When tetragonal Zr$_5$Te$_4$ (I4/m, No. 87) (+1.6% biaxial strain parallel to (001), zero out-of-plane strain) is calculated with PBEsol, the density of states within about 0.2 eV of the Fermi energy is 0.631 states/eV per atom, the strain energy per atom is 6.485 meV per atom and the average in-plane stress (tensile positive) is 2.533 GPa.

We ran r2SCAN on orthorhombic Ca$_2$Co$_2$CuO$_5$ (Amm2, No. 38) and found that its density of states within about 0.2 eV of the Fermi energy is 0.241 states/eV per atom, its electron spin polarization in an energy window around E$_F$ is -48.58 % and its maximum local spin moment is 2.332 μ_B.

When rhombohedral Hf$_2$GaC (R3m, No. 160) (external pressure of 8 GPa) is calculated with r2SCAN (remark: doubtful: the average over energy may be far from the value at the Fermi level itself, and can even change the other way), the density of states within about 0.2 eV of the Fermi energy is 0.245 states/eV per atom.

We ran HSE06 on tetragonal CaCdZnSi$_2$ (I$\bar{4}$m2, No. 119) and found that its density of states within about 0.2 eV of the Fermi energy is 0.158 states/eV per atom.

When tetragonal Sr$_2$FeIr$_4$Ge$_3$ (P$\bar{4}$m2, No. 115) ([110] axis strained uniaxially by -0.75%) is calculated with r2SCAN, the density of states within about 0.2 eV of the Fermi energy is 0.485 states/eV per atom, the electron spin polarization in an energy window around E$_F$ is -27.95 %, the maximum local spin moment is 3.243 μ_B, the strain energy per atom is 0.549 meV per atom and the tension-positive uniaxial stress is -1.217 GPa.

We ran PBEsol on monoclinic Pd$_3$Cu$_2$In$_2$ (C2/m, No. 12) and found that its density of states within about 0.2 eV of the Fermi energy is 0.356 states/eV per atom.

We ran AM05 on tetragonal Ti$_2$MnRh$_2$PdGa$_2$ (P$\bar{4}$m2, No. 115) and found that its density of states within about 0.2 eV of the Fermi energy is 0.352 states/eV per atom.

When Ir5Sn2 (P4/mmm) is calculated with WC, the density of states within about 0.2 eV of the Fermi energy is 1.047 states/eV per atom.

We ran HSE06 on trigonal TaSi$_4$C$_5$ (P3m1, No. 156) and found that its density of states within about 0.2 eV of the Fermi energy is 0.176 states/eV per atom.

When orthorhombic Hf$_2$CrSi$_6$ (C222, No. 21) is calculated with PBEsol, the density of states within about 0.2 eV of the Fermi energy is 0.319 states/eV per atom.

We ran BEEF-vdW on monoclinic W$_5$Al (C2/m, No. 12) and found that its density of states within about 0.2 eV of the Fermi energy is 0.558 states/eV per atom.

When orthorhombic Ti$_2$Si (Cmcm, No. 63) is calculated with PBEsol, the density of states within about 0.2 eV of the Fermi energy is 0.939 states/eV per atom.

We ran r2SCAN on orthorhombic Zr$_2$PdSi$_2$ (Immm, No. 71) (external pressure of 4.5 GPa) and found that its density of states within about 0.2 eV of the Fermi energy is 0.553 states/eV per atom.

When tetragonal Ta$_3$Nb$_2$Rh (P4/mmm, No. 123) (+1.5% equibiaxial strain in (001)) is calculated with r2SCAN, the density of states within about 0.2 eV of the Fermi energy is 0.790 states/eV per atom, the strain energy per atom is 7.227 meV per atom and the average in-plane stress (tensile positive) is 4.617 GPa.

We ran BLYP on cubic Ba$_2$RuCoO$_6$ (Fm$\bar{3}$m, No. 225) and found that its density of states within about 0.2 eV of the Fermi energy is 0.841 states/eV per atom, its electron spin polarization in an energy window around E$_F$ is 15.75 % and its maximum local spin moment is 2.728 μ_B.

When orthorhombic NiCo$_2$Sn$_2$ (Pmma, No. 51) is calculated with r2SCAN, the density of states within about 0.2 eV of the Fermi energy is 0.598 states/eV per atom, the electron spin polarization in an energy window around E$_F$ is -19.19 % and the maximum local spin moment is 0.879 μ_B.

We ran PBEsol on rhombohedral CrTe$_2$F (R$\bar{3}$m, No. 166) and found that its density of states within about 0.2 eV of the Fermi energy is 0.563 states/eV per atom, its mean magnitude of the group velocity on the Fermi surface is 3.498 10⁵ m/s, its electron spin polarization in an energy window around E$_F$ is 32.63 % and its maximum local spin moment is 2.746 μ_B.

We ran OFR2 on Cu8Ga (I4/mmm) (+2% uniaxial strain along [001]) and found that its density of states within about 0.2 eV of the Fermi energy is 0.321 states/eV per atom.

When orthorhombic Fe$_4$Co$_2$PdNi$_3$ (Amm2, No. 38) is calculated with BEEF-vdW, the density of states within about 0.2 eV of the Fermi energy is 0.770 states/eV per atom, the electron spin polarization in an energy window around E$_F$ is -61.08 % and the maximum local spin moment is 2.806 μ_B.

When rhombohedral MgHgPt$_3$Si (R3m, No. 160) is calculated with HSE06, the density of states within about 0.2 eV of the Fermi energy is 0.138 states/eV per atom.

We ran r²SCAN+rVV10 on tetragonal iron hemiboride (I4/mcm, No. 140) and found that its density of states within about 0.2 eV of the Fermi energy is 0.474 states/eV per atom, its electron spin polarization in an energy window around E$_F$ is -51.65 % and its maximum local spin moment is 2.431 μ_B. In experiments on Fe2B (I4/mcm), the ordered moment is 1.9 μB (tetragonal CuAl2-type, for Fe).

We ran r²SCAN+rVV10+SOC on Au7Ni2 (P-31m) and found that its density of states within about 0.2 eV of the Fermi energy is 0.599 states/eV per atom.

When tetragonal CaGa$_2$Sb (P4/mmm, No. 123) is calculated with optPBE-vdW, the density of states within about 0.2 eV of the Fermi energy is 0.406 states/eV per atom.

We ran PBEsol on Cd3Zn2S4Se (Imm2) and found that its density of states within about 0.2 eV of the Fermi energy is 0.187 states/eV per atom.

When tetragonal Rh$_4$Pd$_5$ (I4/mmm, No. 139) is calculated with r2SCAN, the density of states within about 0.2 eV of the Fermi energy is 1.909 states/eV per atom.

We ran LDA on tetragonal Ti$_2$Rh (I4/mmm, No. 139) (+3% axial strain along [001] at fixed cross-section) and found that its density of states within about 0.2 eV of the Fermi energy is 0.510 states/eV per atom and its mean magnitude of the group velocity on the Fermi surface is 3.901 10⁵ m/s.

When orthorhombic Mg$_2$AlSi$_2$ (Immm, No. 71) ([010] axis strained uniaxially by -0.8%) is calculated with HSE06, the density of states within about 0.2 eV of the Fermi energy is 0.282 states/eV per atom, the strain energy per atom is 0.504 meV per atom and the tension-positive uniaxial stress is -1.236 GPa.

When Sc3Ir2Zn (P4/mmm) (on the lattice of Sc3Co2Zn) is calculated with PBEsol, the density of states within about 0.2 eV of the Fermi energy is 0.361 states/eV per atom, the isotropic shear modulus μ (Hill approximation) is 84.00 GPa, the polycrystalline Young's modulus (Hill) is 218.2 GPa, the elastic modulus C$_{11}$ is 282.1 GPa, the elastic modulus C$_{12}$ is 140.5 GPa and the elastic modulus C$_{13}$ is 138.7 GPa.

We ran r2SCAN on tetragonal Pt$_4$NiCu$_5$ (P4/mmm, No. 123) (+1% equibiaxial strain in (001)) (remark: doubtful) and found that its density of states within about 0.2 eV of the Fermi energy is 0.899 states/eV per atom, its electron spin polarization in an energy window around E$_F$ is -30.99 % and its maximum local spin moment is 0.478 μ_B.

When orthorhombic ReZrSe$_4$ (Cmmm, No. 65) (same cell size and shape as ReTiSe$_4$) is calculated with r²SCAN+rVV10, the density of states within about 0.2 eV of the Fermi energy is 0.792 states/eV per atom.

When monoclinic Rh$_5$Ge (C2/m, No. 12) is calculated with rSCAN, the density of states within about 0.2 eV of the Fermi energy is 1.131 states/eV per atom.

We ran TM on cubic BaFeO$_3$ ([001] axis strained uniaxially by -1.2%) and found that its density of states within about 0.2 eV of the Fermi energy is 0.230 states/eV per atom, its electron spin polarization in an energy window around E$_F$ is -18.94 %, its maximum local spin moment is 2.927 μ_B, its strain energy per atom is 1.205 meV per atom and its tension-positive uniaxial stress is -2.563 GPa.